First-principles data

At the GGA-PBE level, tetragonal BiAsO4 [P-4m2, no. 115] shows a calculated electronic band gap of 0.00 eV. According to B3LYP, monoclinic ordered Ge0.25Si0.75O2 [C2, no. 5] (uniaxial [001] strain of -3%, laterally clamped) has a calculated electronic band gap of 6.94 eV. At the HSE06@PBE level, GaN (biaxially strained by +0.75% in the (0001) plane) shows a calculated electronic band gap of 3.13 eV. In experiments on unstrained GaN (2H, P63mc), the band gap is 3.39 eV (direct). At the GGA-PBEsol level, a 2D slab of FeRuBr6 (biaxial in-plane strain ε = -1.6%) (remark: doubtful) shows a calculated electronic band gap of 0.00 eV. According to DFT-LDA, orthorhombic TiSi2O6 [C222, no. 21] (pressurized to 12 GPa) has a calculated electronic band gap of 4.26 eV. According to PBE+D3(BJ), NaLiB2O4 [I-4] (remark: doubtful: the cell isn't fully relaxed) has a calculated electronic band gap of 6.93 eV. According to GGA-PBE, monoclinic AlTi4SiC2 [Pm, no. 6] (pressurized to 5 GPa) has a calculated electronic band gap of 0.00 eV. At the rev-vdW-DF2 level, monoclinic ordered GeS0.25Se0.75 [Pm, no. 6] (ε_[001] = +0.5%, uniaxial) shows a calculated electronic band gap of 0.73 eV. As measured, GeS0.25Se0.75 (alloy, Pnma) has a band gap of 1.27 eV (nanostructure, diffuse reflectance).